C9H6O7Sr (P-1): theory against experiment

Volume: expt.: 10.61 Å³/atom (200 K, diffraction) | calculated: r2SCAN+rVV10 10.18 Å³/atom